Computed values

When Ti2MoN3 in P-3m1 is calculated with PET-OMAD-S (machine-learned potential) (remark: without LO-TO splitting), the highest-frequency Γ mode without LO–TO splitting is 589 cm-1.

When beta-TiPt (at 9 GPa) is calculated with CHGNet 0.3.0 (machine-learned potential) (remark: without LO-TO splitting), the highest-frequency Γ mode without LO–TO splitting is 96 cm-1.

We ran GGA-PBEsol on TaSiC2 in P3m1 (remark: without LO-TO splitting) and found that its highest-frequency Γ mode without LO–TO splitting is 729 cm-1.

We ran PET-OMat-S (machine-learned potential) on YMnAl in P4/nmm (on the lattice of YMnSi) (remark: without LO-TO splitting) and found that its highest-frequency Γ mode without LO–TO splitting is 356 cm-1.

When Li4AgI5 in I4/mmm is calculated with PET-MAD-S 1.6 (machine-learned potential) (remark: without LO-TO splitting), the highest-frequency Γ mode without LO–TO splitting is 244 cm-1.

When YGaAl2N4 in P-42m (on the lattice of ScGaAl2N4) is calculated with GGA-PBEsol (remark: without LO-TO splitting), the highest-frequency Γ mode without LO–TO splitting is 736 cm-1.

When NaNO2 in Imm2 is calculated with MACE-MPA-0+D3(BJ) (machine-learned potential) (remark: without LO-TO splitting), the highest-frequency Γ mode without LO–TO splitting is 1326 cm-1. As measured, NaNO2 (Imm2) has a highest zone-centre phonon of 1327 cm⁻¹ (powder, Raman).

When ZrCo2 in Fd-3m is calculated with r2SCAN meta-GGA (remark: without LO-TO splitting), the highest-frequency Γ mode without LO–TO splitting is 305 cm-1.

We ran AM05 on ordered SnCd0.5Zn0.5O2 in P4/mmm (remark: without LO-TO splitting) and found that its highest-frequency Γ mode without LO–TO splitting is 284 cm-1.

We ran PET-MAD-S 1.6 (machine-learned potential) on Ca3PSb in Pmm2 (remark: without LO-TO splitting) and found that its highest-frequency Γ mode without LO–TO splitting is 282 cm-1.

When SnSi3O8 in Pmmm is calculated with MACE-MPA-0 (machine-learned potential) (remark: without LO-TO splitting), the highest-frequency Γ mode without LO–TO splitting is 940 cm-1.

We ran GFN1-xTB (tight binding) on Ga2PAs in Pmn21 (+2% biaxial strain in the (001) plane) (remark: without LO-TO splitting) and found that its highest-frequency Γ mode without LO–TO splitting is 310 cm-1.

When orthorhombic Ca2Si in Pnma (+1.8% shear strain between [100] and [010]) is calculated with r2SCAN meta-GGA (remark: without LO-TO splitting), the highest-frequency Γ mode without LO–TO splitting is 270 cm-1.

When CoZnCr4O8 in F-43m is calculated with PET-OMat-S (machine-learned potential) (remark: without LO-TO splitting), the highest-frequency Γ mode without LO–TO splitting is 647 cm-1.

When a sheet of WS2 (-1% biaxial strain in its plane) is calculated with GGA-PBEsol (remark: without LO-TO splitting), the highest-frequency Γ mode without LO–TO splitting is 446 cm-1.

When SrV2As2 in P-3m1 is calculated with MACE-MPA-0 (machine-learned potential) (remark: without LO-TO splitting), the highest-frequency Γ mode without LO–TO splitting is 208 cm-1.